Calculated properties

Task: estimate the rev-vdW-DF2 result for Sn2Sb2Te5 (R3m, rhombohedral) (+1% biaxial strain parallel to (0001)).
Answer: volume per atom 33.6 Å^3/atom

Q: What does PET-OMat-S (machine-learned potential) give for Mo3InSe3 (molybdenum indium selenide) (P63/m, hexagonal) (uniaxially strained by +1.5% along [11-20])?
A: The volume per atom is 23.1 Å^3/atom.

Task: estimate the rVV10 result for Ga2NP (P-3m1, trigonal) (4.5 GPa).
Answer: volume per atom 16.5 Å^3/atom

Task: estimate the MEAM (force field) result for the Ni-Fe compound NiFe (C2/c, monoclinic).
Answer: volume per atom 11.5 Å^3/atom
In experiments on NiFe (P4/mmm), the volume is 11.49 Å³/atom (diffraction).

Q: What does PBE give for the W-Ru-Co compound WRu2Co (P4/mmm, tetragonal)?
A: The volume per atom is 13.5 Å^3/atom.

Task: estimate the PBE result for FeMn2CGa (P4/mmm, tetragonal).
Answer: volume per atom 10.9 Å^3/atom

Task: estimate the PET-OMat-S (machine-learned potential) result for the Gd-Co-Ni compound GdCoNi4 (Cmmm, orthorhombic) (uniaxially strained by +0.5% along [100]).
Answer: volume per atom 13.7 Å^3/atom

Task: estimate the PBE result for TiO2 (P3221) (+1.6% biaxial strain in the (0001) plane).
Answer: volume per atom 20.4 Å^3/atom
Experiment gives unstrained TiO2 (P42/mnm) a volume of 10.39 Å³/atom (diffraction).

Task: estimate the PBE result for wurtzite zinc monoselenide (P63mc, hexagonal).
Answer: volume per atom 23.8 Å^3/atom
Experimentally, it has a volume of 22.39 Å³/atom (diffraction).

Q: What does PBEsol give for SnHfO3 (tin hafnium oxide) (Pm-3m, cubic) (3 GPa)?
A: The volume per atom is 13.5 Å^3/atom.

Q: What does rVV10 give for SiSI2 (C2/m) (-3% uniaxial strain along [010])?
A: The volume per atom is 32.5 Å^3/atom.

Q: What does SevenNet-0 (machine-learned potential) give for HfGe2SiO8 (Pm, monoclinic) (+0.8% biaxial strain parallel to (001))?
A: The volume per atom is 10.1 Å^3/atom.